compound; space group; case; method; remark; result; expt.
ordered Sn₀.₂₅Si₁.₂₅Ge₀.₅C; No. 6; V_Si⁰ (site 2 of 5), supercell size: 24 atoms, reference: pure elements; SevenNet-l3i5 (machine-learned potential); -; formation energy 0.5 eV; -
TiMnRhCo (110) surface; No. 216; 4.2 Å thick layer; AM05; -; "DOS near E_F (about ±0.2 eV) 0.874 states/eV per atom; spin polarization near E_F 3.69 %; largest local spin magnetic moment μ_spin 3.629 μB"; -
TiPtS4; P-3m1; N substituting for S (next to 3 Ti), 1 in 16; r2SCAN+D3(BJ); -; DOS near E_F (about ±0.4 eV) 0.155 states/eV per atom; -
La₂CuSn₆ (010) surface; No. 38; 4.5 Å thick layer; HISS; doubtful; DOS near E_F (about ±0.2 eV) 0.482 states/eV per atom; -
Cd7HgSe7Te; P3m1; neutral H interstitial, 48-atom cell; DFT-HSE06; -; "calculated max. energy gap near E_F 0.890 eV; calculated energy of the lowest unoccupied state relative to the highest occupied state 0.000 eV"; -
WCu₄; No. 12; -; DFT-r2SCAN; -; calculated band gap 0.0 eV; -
B2 IrAl; Pm-3m; Au substituting for Al, 1 in 16; DFT-PBEsol; -; DOS near E_F (about ±0.4 eV) 0.209 states/eV per atom; -
ordered ZnS₀.₂Se₀.₄Te₀.₄; No. 8; -; DFT-HSE06; -; calculated band gap 1.9 eV; -
Cd3SnSe4; P4/mmm; neutral Se-on-Cd antisite (site 1 of 2), 32-atom cell; DFT-r2SCAN; -; DOS near E_F (about ±0.4 eV) 0.105 states/eV per atom; -
Ga₃N₂P; No. 156; V_Ga⁰ (next to 3 N), supercell size: 24 atoms, reference: pure elements; r2SCAN+D3(BJ); -; formation energy 4.8 eV; -
RuRh₂NiAl₄ (110) surface; No. 99; 10.5 Å thick layer; DFT-PBEsol; -; surface energy per unit area 2.2 J/m^2; -
RhPtGe₂; No. 31; -; DFT-r2SCAN; -; DOS near E_F (about ±0.2 eV) 0.165 states/eV per atom; -
Cd₆STe₅; No. 21; Se_Te (site 1 of 3), 1/20 substitution; B3LYP; -; "calculated max. energy gap near E_F 1.729 eV; calculated energy of the lowest unoccupied state relative to the highest occupied state 1.729 eV"; -
orthorhombic AgCNS; -; Te_Ag, 1/8 substitution; DFT-HSE06; -; "calculated max. energy gap near E_F 2.187 eV; calculated energy of the lowest unoccupied state relative to the highest occupied state 0.894 eV; total spin moment m_s of the cell 1 μB; largest local spin magnetic moment μ_spin 0.383 μB"; AgCNS (C2/c): band gap 3.4 eV (powder, nanostructure, diffuse reflectance)
ordered Ga₀.₅Al₀.₅As₀.₅Sb₀.₅; No. 8; -; MS1; -; "DOS near E_F (about ±0.2 eV) 0.346 states/eV per atom; average electron speed at the Fermi level 9.654 10⁵ m/s"; -
Y2Au4ZnGa3; C222; Pd substituting for Au (site 2 of 3), 1 in 12; PET-OMat-S (machine-learned potential); -; substitutional energy -0.5 eV; -
Ta3Nb5N8; P3m1; O substituting for N (site 6 of 8), 4.17% O; DFT-r2SCAN; -; "unit-cell parameter a 2.947 Å; lattice parameter c 23.09 Å; mean dopant–neighbour distance over the 6 closest atoms 2.259 Å; per-atom volume change ΔV/V_0 0.086 %"; -
NbVSi; No. 62; -; DFT-PBEsol; -; DOS near E_F (about ±0.4 eV) 0.469 states/eV per atom; -
Fe₃Pt; No. 194; -; DFT-PBEsol; without LO-TO splitting; ω_max(Γ) 289 cm^-1; -
Ti₄RhPd; No. 123; V_Rh⁰, simulation box of 54 atoms; DFT-PBEsol; -; DOS near E_F (about ±0.4 eV) 0.741 states/eV per atom; -
LiNbO3-type ZnTiO3; R3c; Pb substituting for Zn, 1 in 8; DFT-r2SCAN; -; substitutional energy 2.2 eV; -
Li2PtO3; C2/m; -; DFT-PBEsol; -; calculated minimum direct energy gap 1.992 eV; band gap 2.3 eV (UV-visible reflectance)
WMo3S2Se6; Pm; neutral Se vacancy (site 1 of 6), 24-atom cell; r2SCAN+rVV10; -; "average outward movement of the atoms coordinating the defect site -0.049 Å; largest atomic shift in the host crystal 0.085 Å"; -
CN; No. 58; Ga_N, 1/24 substitution; r2SCAN+rVV10; -; substitutional energy 6.0 eV; -